Calculated properties

Ga3SmK3B12S12I (P6322)
functional: AM05
average volume per atom: 21.1 Å^3/atom
measured: volume 21.05 Å³/atom (293 K, diffraction)

CsCl-type TlI (Pm-3m)
functional: vdW-DF-cx
average volume per atom: 35.9 Å^3/atom
measured: volume 36.99 Å³/atom (diffraction)

La2Ti2O7 (P21)
functional: DFT (PBE)
average volume per atom: 13.0 Å^3/atom
measured: volume 12.65 Å³/atom (diffraction)

monoclinic GaTlSe2
functional: DFT (LDA)
average volume per atom: 26.2 Å^3/atom
measured: volume 28.00 Å³/atom (diffraction)

IrNb (P4/mmm)
functional: DFT (PBEsol)
average volume per atom: 15.6 Å^3/atom
measured: volume 15.65 Å³/atom (diffraction)

demicheleite-(I) (BiSI)
functional: DFT (LDA)
average volume per atom: 28.5 Å^3/atom
measured: volume 29.62 Å³/atom (diffraction)

pyrochlore Ti2Yb2O7
functional: DFT (PBE)
average volume per atom: 11.8 Å^3/atom
measured: volume 11.48 Å³/atom (293 K, diffraction)

Ba2GdInTe5 (Cmc21)
functional: AM05
average volume per atom: 35.8 Å^3/atom
measured: volume 35.32 Å³/atom (153 K, diffraction)